Calculations on δ′-NbN (P63/mmc) (ε_biax = +1% in the (11-20) plane) with DFT-HSE06 yield a cell volume per atom of 11 Å³ per atom. Measurements on unstrained NbN (P63/mmc) find a volume of 10.55 Å³/atom (diffraction).
With BEEF-vdW, we obtain for triclinic In2AlGaSe4 (P1) a cell volume per atom of 30 Å³ per atom.